Calculations on Li2ZrO3 [C2/m] with r2SCAN+rVV10 yield a magnetic moment of 0.00 μ_B/atom.

With r2SCAN meta-GGA, we obtain for Sr2PdTl [Amm2] a V/N of 32.0 Å³ per atom.

With DFT (PBEsol), we obtain for heterogenite (cobalt oxide hydroxide) [R-3m] a formation energy per atom of -1.14 eV atom⁻¹.

With r2SCAN+rVV10, we obtain for BSeBr [Pm] a magnetic moment of 0.00 μ_B/atom.

With r2SCAN meta-GGA, we obtain for Ba2CaF6 [P-3m1] a crystal density of 4.48 g/cc, a signed distance to the hull of all other phases (positive above) of 49 meV per atom and an atomization energy per atom of 5.43 eV atom⁻¹.

With r2SCAN meta-GGA, we obtain for Ca7Hg5O6Br12 [Pm] a formation energy per atom of -1.81 eV atom⁻¹.

Calculations on Ba2HfTe2Se2 [Pbam] with r2SCAN+rVV10 yield a V/N of 34.0 Å³ per atom.

With r2SCAN+rVV10, we obtain for BaSrBiSb2 [Imm2] a magnetic moment of 0.00 μ_B/atom.

Calculations on BiSI [Pnma] with HSE06 hybrid DFT yield a calculated energy band gap of 2.42 eV. Experiment gives it a band gap of 1.59 eV.

Calculations on IrTe6I3 [R-3c] with r2SCAN+D4 yield a magnetic moment of 0.00 μ_B/atom.

Calculations on Tl2CaSnTe4 [I-42m] with r2SCAN+rVV10 yield a crystal density of 6.66 g/cc and an atomization energy per atom of 3.22 eV atom⁻¹.

With r2SCAN meta-GGA, we obtain for MoZnAl2 [I4/mmm] a V/N of 14.6 Å³ per atom.

Calculations on LiAlSi3 [P3m1] with r2SCAN meta-GGA yield a magnetic moment of 0.00 μ_B/atom.

Calculations on copper(III) fluoride [R-3c] with r2SCAN meta-GGA yield a crystal density of 4.51 g/cc.

Calculations on Li7Lu2Ir3 [P4/mmm] with r2SCAN meta-GGA yield an average interband ε_2 from 800 to 2500 nm of 30.6, a volume-normalized absorption cross-section of a small spherical particle in water, averaged over λ = 700–1350 nm of 5.2 μm² per μm³ and a volume-normalized absorption cross-section of a small spherical particle in water, averaged over λ = 400–700 nm of 36.5 μm² per μm³.

Calculations on Ca13Mg8Te7O42 [R3] with r2SCAN meta-GGA yield an algebraically smallest principal piezoelectric strain constant under a polar-axis field of -5.9 pC/N, a max. thickness-shear k² of 16.3 %, a maximum effective transverse piezoelectric coefficient e31,f of 1.83 C/m² and a highest thin-film figure of merit for energy harvesting (e31,f²/ε) of 12.7 GPa.

Calculations on TaNS [Pmmn] with r2SCAN+D4 yield a crystal density of 7.17 g/cc and a signed distance to the hull of all other phases (positive above) of 0 meV per atom.

Calculations on Sb(SO4)F [P2_1/m] with r2SCAN+rVV10, calibrated yield a ¹²¹Sb Mössbauer isomer shift of -7.88 mm/s.

Calculations on Ti4CN3 [Pm-3m] with DFT (PBEsol) yield a logarithmic average phonon frequency ω_log of 38.6 meV, a λ_L (clean limit) of 37 nm, a ξ_0 (clean limit) of 165 nm, a superconducting gap anisotropy on the Fermi surface of 54 % and a λ⟨ω²⟩ of 1160 meV².

With HSE06 hybrid DFT, we obtain for Tl2Bi2TeSe3 [R3m] a calculated energy band gap of 0.64 eV.

Calculations on BiMnS2Br [C2/m] with HSE06 hybrid DFT yield a calculated smallest valence-to-conduction band separation at the same k-point of 2.62 eV.

Calculations on perovskite NdTiO2N with r2SCAN meta-GGA yield a crystal density of 6.63 g/cc.

Calculations on Ti2OsC [I4mm] with r2SCAN meta-GGA yield a V/N of 12.9 Å³ per atom.

With r2SCAN+rVV10, we obtain for Th2Sb3Se [P4mm] a crystal density of 8.93 g/cc, an atomization energy per atom of 5.19 eV atom⁻¹ and a DOS at E_F of 0.205 per eV per atom.